DFT results

RPBE gives an ultrathin sheet of α-germanium selenide in Pnma (3 layers) an ionization potential of 4.6 eV. Experimentally, GeSe (orthorhombic (GeS-type, Pnma)) has an ionisation energy of 5.47 eV (photoemission).